Simulation summary

[r2SCAN+rVV10] monoclinic Sc2AlInO6 (P21/c): mean atomic volume = 10.5 Å^3/atom
[EAM (force field)] rhombohedral Ti2CoAl3 (R-3m), P = 8 GPa (remark: doubtful: it relaxed to a cell whose proportions differ from the given one's by over 8%): mean atomic volume = 14.8 Å^3/atom
[DFT-r2SCAN] TaNb3Au2 (Amm2): E_f = -0.15 eV/atom
[PET-OMAD-S (machine-learned potential)] wolframite-type MgWO4 (P2/c), -0.8% biaxial strain in the (001) plane: mean atomic volume = 10.9 Å^3/atom [experimental value: unstrained MgWO4 (P2/c): volume = 11.00 Å³/atom (diffraction)]